Simulation summary

RbPbCl3 in R-3c, no. 167
functional: HSE06
theoretical Eg (direct): 3.351 eV
directional harmonic mean hole mass ⟨1/mh*⟩⁻¹: 0.313 m_0

anti-rutile Ti2N
functional: GGA-PBEsol
density of electronic states g(E) within roughly 0.2 eV on either side of the Fermi level: 0.475 states/eV per atom

C8H10ClN3O in P-1, no. 2, at 0.5 GPa
functional: PET-OMAD-S+D3(BJ) (machine-learned potential)
remark: doubtful: it relaxed to a cell whose proportions differ from the given one's by over 8%
cell volume per atom: 9.2 Å^3/atom
experimental value: C8H10ClN3O (P-1) at ambient pressure: volume = 10.06 Å³/atom (150 K, diffraction)

Hf2FeAl in P4/mmm
functional: PET-OMat-S (machine-learned potential)
remark: without LO-TO splitting
top zone-centre optical mode: 280 cm⁻¹

MoReS3Se in P3m1, no. 156, at 2 GPa
functional: rev-vdW-DF2
remark: doubtful: the average over energy may be far from the value at the Fermi level itself, and can even change the other way
density of electronic states g(E) within roughly 0.2 eV on either side of the Fermi level: 0.557 states/eV per atom

COSe in R3m, no. 160, at 2 GPa
functional: HSE06+D3
theoretical electronic band gap: 4.77 eV

GdNiBi2 in P4/nmm
functional: PET-OMat-S (machine-learned potential)
cell volume per atom: 24.7 Å^3/atom

PbSn2Zn2Te5 in I4mm
functional: PET-OMat-S (machine-learned potential)
frequency of the lowest Γ-point optical mode (negative values denote imaginary frequencies): -97.87 cm⁻¹